DFT results

K2MgInCl6 in R-3m | r²SCAN+rVV10 | mean atomic volume 29.4 A^3/atom
HoP3O9 in No. 9 | DFT-r2SCAN | mean atomic volume 14.6 A^3/atom
Cs2ScBr5 in I4mm | r²SCAN+rVV10 | mean atomic volume 39.6 A^3/atom
K2TaCl6 in No. 139 | r²SCAN+rVV10 | mean atomic volume 26.2 A^3/atom [experimental value: K2TaCl6 (Fm-3m): volume 27.72 Å³/atom (293 K, diffraction)]
Mg3CoNi2 in No. 227 | DFT-r2SCAN | mean atomic volume 14.9 A^3/atom
RbZnBrCl2 in No. 11 | r²SCAN+rVV10 | mean atomic volume 30.6 A^3/atom
Rh2Ir in No. 71 | DFT-r2SCAN | mean atomic volume 13.9 A^3/atom
Eu4Bi2O in No. 139 | r²SCAN+rVV10 | mean atomic volume 28.9 A^3/atom
NaCr5S8 in No. 8 | DFT-r2SCAN | mean atomic volume 18.4 A^3/atom
Ba6Sr3Pd in No. 166 | DFT-r2SCAN | mean atomic volume 58.2 A^3/atom
Yb2Pd3Ge5 in No. 72 | DFT-r2SCAN | mean atomic volume 18.5 A^3/atom
ScMg5Pd2 in Immm | DFT-r2SCAN | mean atomic volume 19.6 A^3/atom